{"compound": "In4SSe3Te2", "space_group": "R3m", "method": "r2SCAN+D3(BJ)", "calculated Eg [eV]": 0.00}
{"compound": "orthorhombic In2Ga3AsBi4", "space_group": "Imm2", "method": "DFT (r2SCAN)", "calculated Eg [eV]": 0.00}
{"compound": "monoclinic Bi2SrO4", "space_group": "C2/m", "system": "-1.5% biaxial strain in the (100) plane", "method": "DFT (LDA)", "calculated Eg [eV]": 2.64}
{"compound": "Sc3Pd2Zn3", "space_group": "P-62m", "method": "rev-vdW-DF2", "calculated Eg [eV]": 0.00}
{"compound": "MoPt2-type Pt2V", "system": "-1.5% biaxial strain in the (010) plane", "method": "HSEsol", "calculated Eg [eV]": 0.00}
{"compound": "tetragonal PdRuTi4", "space_group": "P4/mmm", "system": "-1% biaxial strain in the (001) plane", "method": "hybrid DFT (HSE06)", "calculated Eg [eV]": 0.00}
{"compound": "MgGeO3", "space_group": "Pmma", "expt.": "MgGeO3 (Pbca): optical gap 5.68 eV (polycrystal, 295 K, diffuse reflectance)", "method": "rev-vdW-DF2", "calculated Eg [eV]": 1.84}
{"compound": "VHf2NbC4", "space_group": "Cmmm", "method": "DFT (LDA)", "calculated Eg [eV]": 0.00}